| formula | symmetry | case | experiment | functional | remark | result |
|---|---|---|---|---|---|---|
| Pt$_4$NbV$_3$ | I4/mmm | on the lattice of Co4NbV3 | - | r²SCAN+rVV10 | - | density of electronic states g(E) within roughly 0.2 eV on either side of the Fermi level 0.601 states/eV per atom |
| HfZrAsP | R3m | - | - | PBEsol+SOC | doubtful: it includes the strain energy of another functional's geometry | heat of formation -1.30 eV atom⁻¹ |
| InP | Cmc2$_1$ | - | InP (F-43m): volume = 25.41 Å³/atom (diffraction) | GFN1-xTB (tight binding) | - | mean atomic volume 26.7 A^3/atom |
| Zr$_2$TaN$_3$ | Immm | - | - | r²SCAN+D3(BJ) | - | mean atomic volume 11.4 A^3/atom |
| W$_6$PtAg | Pm-3 | - | - | r2SCAN meta-GGA | - | heat of formation 0.31 eV atom⁻¹ |
| Sc$_2$Ni$_2$Si | Immm | -1.5% biaxial strain in the (001) plane | - | DFT (PBEsol) | - | density of electronic states g(E) within roughly 0.2 eV on either side of the Fermi level 0.827 states/eV per atom; total energy per atom referenced to zero strain 5.769 meV atom⁻¹; mean biaxial stress (tension positive) -4.136 GPa |
| ScNi$_4$Zn | F-43m | - | - | SevenNet-0 (machine-learned potential) | - | mean atomic volume 12.9 A^3/atom |
| Sc$_2$S$_3$ | C2/c | - | - | r2SCAN meta-GGA | - | bulk modulus B$_0$ 65 GPa |